DFT results

- ordered SnS$_{1.5}$Se$_{0.5}$ (space group No. 156): PBE+D3(BJ) bulk modulus B$_0$ 35 GPa
- CuF2, sheet, on the lattice of AgF2: r2SCAN magnetic moment per atom 0.33 μB/atom
- GeMg$_4$O$_8$Si (space group No. 156), lattice parameters set to Mg$_4$SnSiO$_8$ values: TPSS theoretical smallest valence-to-conduction band gap at the same k-point 3.864 eV
- lead hafnate (PbHfO$_3$) (space group No. 99): MACE-MPA-0 (machine-learned potential) volume 14.6 A^3/atom; vs experimental value: PbHfO3 (Pbam): volume 13.97 Å³/atom (diffraction)
- PtGe (space group P213): PET-OMAD-S (machine-learned potential) volume 16.0 A^3/atom; vs experimental value: PtGe (Pnma): volume 16.14 Å³/atom (diffraction)
- ScSbO4 (space group I-4): PBEsol volume 26.4 A^3/atom
- GeMoSi$_3$W (space group No. 99), (001)-plane biaxial strain: -2%: r2SCAN a 3.173 Å, c lattice constant 7.974 Å, crystal density 9.034 g/cm^3, avg. NN distance r$_{NN}$ 2.591 Å, smallest first-neighbour distance of silicon 2.579 Å, maximum distance from Si to its first-shell neighbors 2.792 Å
- Li$_5$O$_5$Ta (space group No. 12): LAK (remark: doubtful) hole effective mass (harmonic mean over directions) 1.922 mₑ